Calculated properties

compound  symmetry  case  method  volume [Å³/atom]  expt.
yttrium niobate (YNbO4)  Cmmm, no. 65  -  GGA-PBE  13  YNbO4 (C2/c): volume = 12.22 Å³/atom (diffraction)
NaTi2CSb  P4/mmm, no. 123  -  GGA-PBEsol  16  -
CdZn4S3Se2  R3m, no. 160  -  r2SCAN meta-GGA  22  -
BaSrRu2O6  Imm2  +0.8% biaxial strain in the (001) plane  MACE-MPA-0 (machine-learned potential)  13  -